{"compound": "Ba2NiMoSe6", "space_group": "Fm-3m, No. 225", "method": "revTPSS", "calculated band gap [eV]": 0.00}
{"compound": "NbTaAl6", "space_group": "C2/m", "method": "GGA-PBE", "lattice constant a [Å]": 9.428, "lattice constant b [Å]": 3.856, "lattice constant c [Å]": 7.713, "density [g/cm³]": 5.655, "mean distance to the nearest neighbour [Å]": 2.725, "β of the conventional cell [°]": 114.1}
{"compound": "21R-SiC", "space_group": "R3m", "system": "+0.75% uniaxial strain along [0001]", "method": "non-SCC DFTB (tight binding)", "energy relative to the unstrained cell [meV/atom]": 0.863, "uniaxial stress, positive in tension [GPa]": 3.425}
{"compound": "ordered ZrSe1.5S0.5", "system": "2D sheet, biaxial strain ε∥ = -3%", "method": "GGA-PBE", "remark": "doubtful", "work function [eV]": 5.31}
{"compound": "Cu2PbO2", "space_group": "C2/c, No. 15", "system": "-2.25% biaxial strain parallel to (001), zero out-of-plane strain", "method": "GGA-PBE", "mean distance to the nearest neighbour [Å]": 1.949, "shortest distance from Cu to its first shell of neighbours [Å]": 1.863, "longest distance from Cu to its first shell of neighbours [Å]": 1.872}
{"compound": "CdSe", "space_group": "P63mc", "method": "HSE06@PBE", "calculated band gap [eV]": 1.24, "observed": "CdSe (α, P63mc): band gap 1.74 eV (298 K)"}
{"compound": "Sc2MnO4", "space_group": "P4/ncc", "method": "PBE+U", "largest spin moment on one atom [μB]": 3.640}
{"compound": "Mg2CdO3", "space_group": "C2/m", "system": "-1.5% biaxial strain in the (100) plane", "method": "LDA", "volume [Å³/atom]": 10.2}
{"compound": "Zr3GeO8", "space_group": "C2/m, No. 12", "method": "rigid-ion Morse (force field)", "volume [Å³/atom]": 11.9, "observed": "Zr3GeO8 (I-42m): volume 10.91 Å³/atom (diffraction)"}
{"compound": "ordered Ge0.5Si0.5O2", "space_group": "Cmmm, No. 65", "system": "under uniaxial strain of -2.4% in the [001] direction", "method": "GGA-PBEsol", "static dielectric constant": 12.4}
{"compound": "chalcopyrite lithium indium telluride", "method": "PBE+D3", "calculated smallest direct gap [eV]": 1.480, "observed": "band gap 1.5 eV (tetragonal, direct)"}
{"compound": "calcium zirconium oxide", "space_group": "P3m1, No. 156", "system": "-2% equibiaxial strain in (0001)", "method": "HSE06@PBE", "calculated band gap [eV]": 5.54}
{"compound": "AgRu3", "space_group": "Pm-3m, No. 221", "system": "keeping the Ru3Rh lattice", "method": "PW91", "density of states within about 0.2 eV of the Fermi level [states/eV per atom]": 1.459, "mean Fermi velocity [10⁵ m/s]": 3.543, "spin polarisation near the Fermi level [%]": 16.49, "largest spin moment on one atom [μB]": 0.369}
{"compound": "trilithium phosphate", "space_group": "Pmn21, No. 31", "system": "keeping the Li3VO4 lattice", "method": "r²SCAN", "lowest optical phonon at the zone centre (negative if imaginary) [cm⁻¹]": 154.5, "mean electronic relative permittivity": 2.387, "long-wavelength refractive index (mean over directions)": 1.545, "observed": "unstrained Li3PO4 (Pmn21): refractive index 1.557 (at 589 nm, middle principal value, optical mineralogy)"}
{"compound": "WMo3S6Se2", "space_group": "Cm", "method": "r2SCAN+D3(BJ)", "lattice constant a [Å]": 25.69, "lattice constant b [Å]": 3.201, "lattice constant c [Å]": 5.541, "density [g/cm³]": 6.133, "mean distance to the nearest neighbour [Å]": 2.421, "β of the conventional cell [°]": 102.3}
{"compound": "wurtzite indium(III) nitride", "method": "PET-OMat-S+D3(BJ) (machine-learned potential)", "volume [Å³/atom]": 15.8, "observed": "volume 15.39 Å³/atom (diffraction)"}
{"compound": "Na4Mg2SeS3", "space_group": "Fmm2", "method": "GGA-PBEsol", "lattice constant a [Å]": 8.845, "lattice constant b [Å]": 8.870, "lattice constant c [Å]": 12.90, "density [g/cm³]": 2.072, "mean distance to the nearest neighbour [Å]": 2.638, "shortest distance from Mg to its first shell of neighbours [Å]": 2.554}
{"compound": "Li12Mn4SO11", "space_group": "Amm2, No. 38", "method": "GGA-PBEsol", "remark": "not the ground state", "volume [Å³/atom]": 10.5}
{"compound": "Sr2BiNbO6", "space_group": "Amm2, No. 38", "method": "GGA-PBEsol", "formation energy [eV/atom]": -2.42}
{"compound": "chalcopyrite zinc silicon arsenide", "system": "-2% equibiaxial strain in (001)", "method": "PBE0@PBE", "calculated smallest direct gap [eV]": 2.553, "observed": "unstrained ZnSiAs2 (chalcopyrite, I-42d): smallest direct gap 2.13 eV (298 K)"}
{"compound": "Co5Pd", "space_group": "P-3m1, No. 164", "system": "under uniaxial strain of -1.6% in the [1-100] direction", "method": "GGA-PBEsol", "lattice constant a [Å]": 2.503, "lattice constant c [Å]": 24.38, "density [g/cm³]": 9.958, "mean distance to the nearest neighbour [Å]": 2.434, "shortest distance from Pd to its first shell of neighbours [Å]": 2.503, "longest distance from Pd to its first shell of neighbours [Å]": 2.856}
{"compound": "Ba2Ag2PAs", "space_group": "P-6m2, No. 187", "method": "PBE+D3", "remark": "without LO-TO splitting", "highest zone-center phonon frequency [cm-1]": 196}
{"compound": "NbMoSe2S2", "space_group": "P3m1, No. 156", "method": "GFN1-xTB (tight binding)", "volume [Å³/atom]": 17.9}
{"compound": "CsCl-type PdMg", "space_group": "Pm-3m, No. 221", "method": "PET-MAD-S 1.6 (machine-learned potential)", "volume [Å³/atom]": 15.7, "observed": "volume 15.19 Å³/atom (diffraction)"}
{"compound": "GeBiSbSe4", "space_group": "R3m, No. 160", "system": "+0.75% equibiaxial strain in (0001)", "method": "LDA", "lattice constant a [Å]": 3.864, "lattice constant c [Å]": 38.50, "density [g/cm³]": 7.196, "mean distance to the nearest neighbour [Å]": 2.756, "shortest distance from Se to its first shell of neighbours [Å]": 2.655, "longest distance from Se to its first shell of neighbours [Å]": 2.999}
{"compound": "KCuH2O2", "space_group": "C2", "system": "at 2.5 GPa", "method": "GGA-PBEsol", "calculated smallest direct gap [eV]": 2.620}
{"compound": "Re3Fe3Pt2", "space_group": "Amm2, No. 38", "system": "under uniaxial strain of -3% in the [001] direction", "method": "GGA-PBEsol", "volume [Å³/atom]": 13.0}
{"compound": "ordered Pt3Ge0.5Si0.5", "space_group": "P4/mmm, No. 123", "system": "P = 1.5 GPa", "method": "r²SCAN", "density of states within about 0.2 eV of the Fermi level [states/eV per atom]": 0.341}
{"compound": "realgar (arsenic monosulfide)", "method": "LDA", "hole mass (harmonic mean over directions) [m_e]": 1.156}
{"compound": "wurtzite ZnS", "space_group": "P63mc", "method": "PBEsol+D3(BJ)", "volume [Å³/atom]": 18.7, "observed": "volume 19.81 Å³/atom (diffraction)"}
{"compound": "SnZn2O3", "space_group": "C2, No. 5", "method": "GGA-PBEsol", "volume [Å³/atom]": 13.8}
{"compound": "ordered As2Se1.5S1.5", "system": "2D sheet, uniaxial strain of +2% parallel to the shortest primitive vector, no Poisson relaxation", "method": "GGA-PBE", "remark": "doubtful", "hole mass (harmonic mean over directions) [m_e]": 1.382}